HSE06 hybrid DFT predicts that SnGe3 in #164 (remark: doubtful: the step to a band edge, which was taken from another method's bands, may not hold here) has a calculated band gap of 0.00 eV.

In the lab, WSSe (R3m) shows an optical gap of 1.77 eV (film, 1 layer, 295 K, micro-photoluminescence peak). WC predicts that WSSe in #160 (+1.5% (0001) biaxial strain, out-of-plane dimension fixed) has a calculated band gap of 0.80 eV.

Experimentally, unstrained Ti2La2O7 (monoclinic perovskite, P21) has a band gap of 3.8 eV. HSEsol predicts that pyrochlore Ti2La2O7 in #227 (+1% equibiaxial strain in (110)) has a calculated band gap of 4.30 eV.

DFT-LDA predicts that Ru4Ge3Si in #146 (remark: doubtful: the gap is so narrow that the bands may be crossed or inverted) has a calculated band gap of 0.12 eV.

In the lab, NaInO2 (rhombohedral delafossite, R-3m) at ambient pressure shows a band gap of 3.9 eV (powder, diffuse reflectance spectroscopy). HSE06@PBE gives NaInO2 in R-3m (at 20 GPa) a calculated band gap of 4.08 eV.

GW (G0W0@PBE) predicts that Sn2Ge2SeTe3 in #6 has a calculated band gap of 0.53 eV.

DFT-LDA gives FeVP2S6 in #5 (remark: doubtful: the gap is so narrow that the bands may be crossed or inverted) a calculated band gap of 0.06 eV.

Experimentally, GaAgS2 (I-42d) has a band gap of 2.6 eV (chalcopyrite, direct, approximate). GGA-PBEsol gives chalcopyrite GaAgS2 in #122 (initial structure: I-42d) a calculated band gap of 0.95 eV.